Calculations on zinc germanium nitride (R-3m, no. 166) with DFT-PBE (remark: without LO-TO splitting) yield a highest Γ-point phonon frequency of 612 cm⁻¹. In the lab, ZnGeN2 (Pna21) shows a highest zone-centre phonon of 785.9 cm⁻¹ (single crystal, polarized micro-Raman).
Calculations on Hg2ZnSe3 (I-4m2, no. 119) with DFT-PBE (remark: without LO-TO splitting) yield a highest Γ-point phonon frequency of 185 cm⁻¹.
Calculations on NiAg (R-3m, no. 166) with vdW-DF2 (remark: without LO-TO splitting) yield a highest Γ-point phonon frequency of 217 cm⁻¹.
With DFT (LDA), we obtain for PbCdS2 (R-3m) (remark: without LO-TO splitting) a highest Γ-point phonon frequency of 260 cm⁻¹.
With MACE-MPA-0 (machine-learned potential), we obtain for AgRu (P-6m2) (remark: without LO-TO splitting) a highest Γ-point phonon frequency of 161 cm⁻¹.
Calculations on PbAg2O2 (I41/amd, no. 141) with MACE-MPA-0 (machine-learned potential) (remark: without LO-TO splitting) yield a highest Γ-point phonon frequency of 523 cm⁻¹.
With Stillinger-Weber (force field), we obtain for zinc-blende ZnS (remark: without LO-TO splitting) a highest Γ-point phonon frequency of 473 cm⁻¹. As measured, ZnS (F-43m) has a highest zone-centre phonon of 277 cm⁻¹ (Raman scattering at room temperature).
Calculations on ordered Ga0.75Al0.25As (Amm2, no. 38) (+6.75% shear, axes [100] and [010]) with DFT-PBEsol (remark: without LO-TO splitting) yield a highest Γ-point phonon frequency of 360 cm⁻¹.
With DFT-PBEsol, we obtain for ordered Sn0.5Si0.5C (P-4m2, no. 115) (-1.5% (110) biaxial strain) (remark: without LO-TO splitting) a highest Γ-point phonon frequency of 719 cm⁻¹.
With MACE-MPA-0+D3(BJ) (machine-learned potential), we obtain for a two-dimensional structure of Bi2Se2Te (+2% in-plane biaxial strain) (remark: without LO-TO splitting) a highest Γ-point phonon frequency of 193 cm⁻¹.
With rVV10, we obtain for hexagonal graphite (carbon) (+1% (0001) biaxial strain) (remark: without LO-TO splitting) a highest Γ-point phonon frequency of 1441 cm⁻¹. Experiment gives unstrained C (hexagonal graphite, P63/mmc) a highest zone-centre phonon of 1588 cm⁻¹ (298 K, E1u mode, infrared-active, infrared reflectance).
Calculations on a two-dimensional structure of HfSTe (+1% in-plane biaxial strain) with DFT-PBE (remark: without LO-TO splitting) yield a highest Γ-point phonon frequency of 277 cm⁻¹.
Calculations on PbMoCSn (Pmm2, no. 25) with PET-OMAD-S (machine-learned potential) (remark: without LO-TO splitting) yield a highest Γ-point phonon frequency of 634 cm⁻¹.
Calculations on CoNi2Pt (P2/m, no. 10) with EAM (force field) (remark: without LO-TO splitting) yield a highest Γ-point phonon frequency of 289 cm⁻¹.
Calculations on HgZnSSe (P3m1) (-0.8% biaxial strain in the (0001) plane) with DFT-PBEsol (remark: without LO-TO splitting) yield a highest Γ-point phonon frequency of 314 cm⁻¹.
Calculations on CoAl2 (P-3m1, no. 164) (at 8 GPa) with MACE-MPA-0 (machine-learned potential) (remark: without LO-TO splitting) yield a highest Γ-point phonon frequency of 363 cm⁻¹.
With DFT-PBEsol, we obtain for a two-dimensional structure of Sb2SeTe2 (uniaxial Δa/a_0 = +1%, with a the shortest lattice vector) (remark: without LO-TO splitting) a highest Γ-point phonon frequency of 185 cm⁻¹.
Calculations on Sn3N4 (I-43d) with DFT-PBEsol (remark: without LO-TO splitting) yield a highest Γ-point phonon frequency of 698 cm⁻¹.
With DFT-PBE, we obtain for GaAlN2 (P3m1) (-0.8% biaxial strain in the (11-20) plane) (remark: without LO-TO splitting) a highest Γ-point phonon frequency of 762 cm⁻¹.
Calculations on wurtzite cadmium selenide (uniaxially strained by -1% along [0001]) with PET-OMat-S+D3(BJ) (machine-learned potential) (remark: without LO-TO splitting) yield a highest Γ-point phonon frequency of 188 cm⁻¹.
With vdW-DF-C09, we obtain for marcasite-type ruthenium diantimonide (Pnnm, no. 58) (+2.4% (001) biaxial strain) (remark: without LO-TO splitting) a highest Γ-point phonon frequency of 226 cm⁻¹.
With vdW-DF-cx, we obtain for AlPNAs (P-6m2, no. 187) (remark: without LO-TO splitting) a highest Γ-point phonon frequency of 462 cm⁻¹.
With DFT-PBE, we obtain for RuSi2 (Fm-3m, no. 225) (remark: without LO-TO splitting) a highest Γ-point phonon frequency of 252 cm⁻¹.
With PET-OMat-S (machine-learned potential), we obtain for Hg2MgHfSe4 (P-3m1, no. 164) (remark: without LO-TO splitting) a highest Γ-point phonon frequency of 265 cm⁻¹.
With SevenNet-0 (machine-learned potential), we obtain for PtFeNi6 (Cmmm, no. 65) (remark: without LO-TO splitting) a highest Γ-point phonon frequency of 260 cm⁻¹.
Calculations on CaZnO2 (R3m) with MACE-MPA-0+D3(BJ) (machine-learned potential) (remark: without LO-TO splitting) yield a highest Γ-point phonon frequency of 495 cm⁻¹.
Calculations on 1T-hafnium diselenide (P-3m1, no. 164) (+3.6% shear, axes [11-20] and [0001]) with PBE+D3(BJ) (remark: without LO-TO splitting) yield a highest Γ-point phonon frequency of 220 cm⁻¹.
Calculations on TaW (Cmmm) (+3% uniaxial strain along [100]) with PET-OMAD-S (machine-learned potential) (remark: without LO-TO splitting) yield a highest Γ-point phonon frequency of 192 cm⁻¹.
Calculations on Li2NbBiO6 (R-3, no. 148) (-1% (11-20) biaxial strain) with PET-MAD-S 1.6 (machine-learned potential) (remark: without LO-TO splitting) yield a highest Γ-point phonon frequency of 801 cm⁻¹.
With DFT-PBEsol, we obtain for Sc2O3 (P-3m1) (remark: without LO-TO splitting) a highest Γ-point phonon frequency of 559 cm⁻¹. Experimentally, Sc2O3 (Ia-3) has a highest zone-centre phonon of 669 cm⁻¹ (powder, Raman).
With MACE-MPA-0 (machine-learned potential), we obtain for Au4HfS4 (I-42m, no. 121) (remark: without LO-TO splitting) a highest Γ-point phonon frequency of 298 cm⁻¹.
Calculations on titanium nitride (Fm-3m, no. 225) (constrained to the ScN lattice) with PET-OMAD-S (machine-learned potential) (remark: without LO-TO splitting) yield a highest Γ-point phonon frequency of 360 cm⁻¹.